First-principles data

* Mg2MnSe3 in C2/m: r²SCAN (remark: doubtful: it includes the strain energy of another functional's geometry) enthalpy of formation -1.27 eV atom⁻¹
* YAlO$_3$ in #160: GGA-PBEsol enthalpy of formation -3.32 eV atom⁻¹ [lab value: YAlO3 (perovskite, Pnma): formation enthalpy -1813.4 kJ/mol (298 K)]
* Nb$_2$SiC in #123: PET-OMAD-S (machine-learned potential) enthalpy of formation -0.08 eV atom⁻¹
* ordered Ni$_2$Ge$_{0.5}$Si$_{0.5}$ in #187: GGA-PBEsol (remark: doubtful: it includes the strain energy of another functional's geometry) enthalpy of formation -0.42 eV atom⁻¹
* alpha-Mg3Bi2 in P-3m1: AM05 enthalpy of formation -0.20 eV atom⁻¹ [lab value: formation enthalpy -155 kJ/mol (La2O3 type (D5_2), 298 K)]
* GeBi$_2$S$_2$Te$_2$ in #119: r²SCAN+rVV10 enthalpy of formation -0.09 eV atom⁻¹
* LaYO3 in P3m1: GGA-PBE enthalpy of formation -3.39 eV atom⁻¹
* BaTaO3 in Pm-3m: GGA-PBEsol enthalpy of formation -2.99 eV atom⁻¹
* CsRbNaScF$_6$ in #129: GGA-PBE enthalpy of formation -3.32 eV atom⁻¹
* Co$_2$NiAg$_2$CuAl$_6$ in #25: GGA-PBE (remark: doubtful: it includes the strain energy of another functional's geometry) enthalpy of formation -0.28 eV atom⁻¹
* Cd5SSe4 in R3m: GGA-PBEsol enthalpy of formation -0.57 eV atom⁻¹
* NaLaSn$_2$O$_6$ in #123: GGA-PBEsol enthalpy of formation -2.19 eV atom⁻¹
* CuBi$_2$TiO$_6$ in #99: MACE-MPA-0 (machine-learned potential) (remark: doubtful: it includes the strain energy of another functional's geometry) enthalpy of formation -1.69 eV atom⁻¹
* In$_2$Cd$_3$SnO$_8$ in #8: LDA (remark: doubtful: it includes the strain energy of another functional's geometry) enthalpy of formation -1.55 eV atom⁻¹
* Nb2Ta3C5 in C2/m: rVV10 (remark: doubtful: it includes the strain energy of another functional's geometry) enthalpy of formation -0.55 eV atom⁻¹
* TaSiC$_2$ in #156: PET-MAD-S 1.6 (machine-learned potential) enthalpy of formation -0.11 eV atom⁻¹
* C15 ZrMn$_2$ in #227, ferromagnetic configuration: LDA (remark: doubtful: it includes the strain energy of another functional's geometry) enthalpy of formation -0.18 eV atom⁻¹ [lab value: ZrMn2 (P63/mmc): formation enthalpy -74.1 kJ/mol (powder, high-temperature direct synthesis calorimetry)]
* antiperovskite Ca$_3$SnO: MACE-MPA-0 (machine-learned potential) enthalpy of formation -1.69 eV atom⁻¹
* PbGe$_2$C in #156: GGA-PBE (remark: doubtful: it includes the strain energy of another functional's geometry) enthalpy of formation 0.46 eV atom⁻¹
* Mg$_3$Sn in #194: GGA-PBEsol enthalpy of formation -0.14 eV atom⁻¹
* In5AlP2Sb4 in P3m1: PET-OMAD-S (machine-learned potential) enthalpy of formation -0.09 eV atom⁻¹
* CaFe$_2$PbO$_6$ in #123: AM05 (remark: doubtful: it includes the strain energy of another functional's geometry) enthalpy of formation -1.63 eV atom⁻¹
* BTaC$_2$ in #156: TPSS (remark: doubtful: it includes the strain energy of another functional's geometry) enthalpy of formation 0.55 eV atom⁻¹
* LiMn$_2$O$_3$ in #15: GGA-PBEsol (remark: not the ground state) enthalpy of formation -1.64 eV atom⁻¹
* ordered LiTa$_{0.5}$Nb$_{0.5}$O$_3$ in #146: r²SCAN (remark: doubtful: it includes the strain energy of another functional's geometry) enthalpy of formation -2.84 eV atom⁻¹
* K$_2$PdNi$_3$O$_6$ in #12: PBE+U enthalpy of formation -1.19 eV atom⁻¹
* Ho$_3$Fe$_6$Zn$_2$ in #229: GGA-PBE enthalpy of formation -0.09 eV atom⁻¹
* Cr$_2$OSe in #166: GGA-PBEsol enthalpy of formation -0.50 eV atom⁻¹
* CrFeBP in #31: r²SCAN (remark: doubtful: it includes the strain energy of another functional's geometry) enthalpy of formation -0.07 eV atom⁻¹
* PtCuAl$_4$ in #65: GGA-PBEsol enthalpy of formation -0.34 eV atom⁻¹
* ZrNbO$_4$ in #11: GGA-PBEsol enthalpy of formation -2.98 eV atom⁻¹
* Ni4BC in I422: TPSS (remark: doubtful: it includes the strain energy of another functional's geometry) enthalpy of formation 0.05 eV atom⁻¹